## Bi₂Te₃ in Pnma
HSE03 results
calculated VBM–CBM gap: 0.9 eV
experimental value: Bi2Te3 (R-3m): band gap = 0.21 eV

## MgCd2ZnO4 in P3m1, -1% biaxial strain in the (11-20) plane
HSE06@PBE results
calculated VBM–CBM gap: 1.8 eV

## V2TaMoS8 in P-6m2, +2.25% biaxial strain in the (0001) plane
PBEsol results
magnetic moment per atom: 0.1 μB per atom

## ordered Cd₀.₅Zn₀.₅Te in R3m, -4.5% biaxial strain in (0001), no Poisson relaxation
SevenNet-0+D3(BJ) (machine-learned potential) results
E_strain: 42.40 meV atom⁻¹
direction-averaged in-plane stress σ_ip (positive for tension): -5.250 GPa

## CoAgNi in P3m1
revPBE results
remark: doubtful
N(E) within ~0.4 eV of E_F: 1.082 states/eV per atom
maximum site-projected spin moment: 1.779 μ_B

## Na3PS4 in I-43m, +4.5% uniaxial strain along [111], other dimensions held
PBEsol results
E_strain: 2.517 meV atom⁻¹
σ (uniaxial, tension positive): 1.151 GPa

## Sr₂RuSnO₆ in I4/m, biaxially strained by -1% in the (100) plane
MACE-MPA-0 (machine-learned potential) results
remark: not the ground state
cell volume per atom: 13 A^3/atom

## Cs₂Li₃CrO₄ in Ibam
r²SCAN results
maximum site-projected spin moment: 2.740 μ_B

## AlB2-type YB₂, +2.4% biaxial strain in (0001), no Poisson relaxation
PET-OMat-S (machine-learned potential) results
lowest q = 0 optical phonon frequency ν_opt (minus sign if imaginary): 330.7 cm-1

## In₂GaP₃ in P3m1
PBE results
calculated smallest valence-to-conduction band gap at the same k-point: 0.408 eV

## BaSr2O3 in P-3m1, -3% uniaxial strain along [0001]
RPBE results
lowest q = 0 optical phonon frequency ν_opt (minus sign if imaginary): 69.62 cm-1

## LaLuCO in R3m
PBE results
formation energy per atom: -1.5 eV/atom

## Mo₃ReS₈ in Pmm2, +0.5% uniaxial deformation along [100]
PBE+D3(BJ) results
N(E) within ~0.4 eV of E_F: 0.246 states/eV per atom
E_strain: 0.188 meV atom⁻¹
σ (uniaxial, tension positive): 0.869 GPa

## cubic HfO₂
PBE results
formation energy per atom: -3.5 eV/atom
experimental value: HfO2 (phase not stated): formation enthalpy = -271.1 kcal/mol (298 K)

## CrMoN₂ in P3m1
PBE results
remark: doubtful
cell volume per atom: 9 A^3/atom

## LuNi₂ Laves phase, -0.8% uniaxial deformation along [001]
PBE results
N(E) within ~0.2 eV of E_F: 0.678 states/eV per atom
E_strain: 0.398 meV atom⁻¹
σ (uniaxial, tension positive): -0.897 GPa